First-principles data

TiTaMo2O6 [R3], on the lattice of TiVMo2O6 / CHGNet 0.3.0 (machine-learned potential) (remark: doubtful: it relaxed to a cell whose proportions differ from the given one's by over 8%; without LO-TO splitting) / highest Γ-point phonon frequency 498 cm-1
GaAl<sub>3</sub>N<sub>4</sub> [R3m, rhombohedral], 12 GPa / r2SCAN meta-GGA (remark: without LO-TO splitting) / highest Γ-point phonon frequency 894 cm-1
cubic Cs₂NaAsCl₆ [#225] / DFT (PBEsol) (remark: without LO-TO splitting) / highest Γ-point phonon frequency 278 cm-1
CaZrIr<sub>2</sub> [P4/mmm, tetragonal] / SOGGA (remark: without LO-TO splitting) / highest Γ-point phonon frequency 261 cm-1
Ni<sub>2</sub>B [I4/mcm, tetragonal], 1.5 GPa / HSE06 hybrid DFT (remark: without LO-TO splitting) / highest Γ-point phonon frequency 465 cm-1
SrFeCoSi2 [I-4m2], +2.25% biaxial strain in the (001) plane / PET-OMat-S (machine-learned potential) (remark: without LO-TO splitting) / highest Γ-point phonon frequency 381 cm-1
La<sub>3</sub>AgAl<sub>3</sub>Ge<sub>2</sub> [P-62m, hexagonal] / PET-MAD-S 1.6 (machine-learned potential) (remark: without LO-TO splitting) / highest Γ-point phonon frequency 211 cm-1
InGa<sub>5</sub>Sb<sub>6</sub> [P3m1, trigonal], (10-10) in-plane biaxial strain of -3%, no out-of-plane cell relaxation / DFT (PBEsol) (remark: doubtful: differences from other cells or methods may come from unequal k-meshes, smearings or other settings; without LO-TO splitting) / highest Γ-point phonon frequency 234 cm-1
delafossite LaCuO<sub>2</sub> [R-3m, rhombohedral] / PET-OMAD-S (machine-learned potential) (remark: without LO-TO splitting) / highest Γ-point phonon frequency 626 cm-1 [expt.: highest zone-centre phonon 652 cm⁻¹ (3-layer polytype, powder, Raman)]
Fe<sub>3</sub>GaAl<sub>2</sub> [P4/mmm, tetragonal], (001) in-plane biaxial strain of -3.6%, no out-of-plane cell relaxation / PET-OMat-S (machine-learned potential) (remark: without LO-TO splitting) / highest Γ-point phonon frequency 376 cm-1
Ni<sub>2</sub>Si [P-62m, hexagonal] / r2SCAN meta-GGA (remark: without LO-TO splitting) / highest Γ-point phonon frequency 407 cm-1
AuAg<sub>4</sub> [Immm, orthorhombic] / MACE-MPA-0 (machine-learned potential) (remark: without LO-TO splitting) / highest Γ-point phonon frequency 137 cm-1
β-Ti3Au [Pm-3n] / PET-OMAD-S (machine-learned potential) (remark: without LO-TO splitting) / highest Γ-point phonon frequency 299 cm-1
Sc<sub>4</sub>Au<sub>6</sub>CuPd [I4mm, tetragonal] / SevenNet-0 (machine-learned potential) (remark: without LO-TO splitting) / highest Γ-point phonon frequency 193 cm-1
MgTiF6 [C2/m] / DFT (PBEsol) (remark: without LO-TO splitting) / highest Γ-point phonon frequency 665 cm-1
K3GaP2O8 [C2/m] / DFT (PBEsol) (remark: without LO-TO splitting) / highest Γ-point phonon frequency 1113 cm-1
PbCdSn<sub>2</sub>Se<sub>4</sub> [P2/m, monoclinic] / DFT-LDA (remark: without LO-TO splitting) / highest Γ-point phonon frequency 154 cm-1
CoSnO<sub>2</sub> [P6<sub>3</sub>/mmc, hexagonal], lattice fixed to that of CrSnO<sub>2</sub> / DFT (PBEsol) (remark: without LO-TO splitting) / highest Γ-point phonon frequency 509 cm-1
Mg5STe4 [I-4] / DFT (PBEsol) (remark: without LO-TO splitting) / highest Γ-point phonon frequency 308 cm-1
NiWF<sub>6</sub> [R-3, rhombohedral] / HSE06 hybrid DFT (remark: without LO-TO splitting) / highest Γ-point phonon frequency 659 cm-1
CaGeN [P4/nmm, tetragonal], uniaxial [001] strain of +1% / r2SCAN meta-GGA (remark: without LO-TO splitting) / highest Γ-point phonon frequency 733 cm-1
Sr<sub>2</sub>LuSbO<sub>6</sub> [C2/m, monoclinic] / SevenNet-0 (machine-learned potential) (remark: without LO-TO splitting) / highest Γ-point phonon frequency 722 cm-1
ZrNi<sub>2</sub>Cu<sub>3</sub> [P6/mmm, hexagonal] / HSE03 (remark: without LO-TO splitting) / highest Γ-point phonon frequency 353 cm-1
Ti2TaAl5 [Pmmm] / PET-OMAD-S (machine-learned potential) (remark: without LO-TO splitting) / highest Γ-point phonon frequency 355 cm-1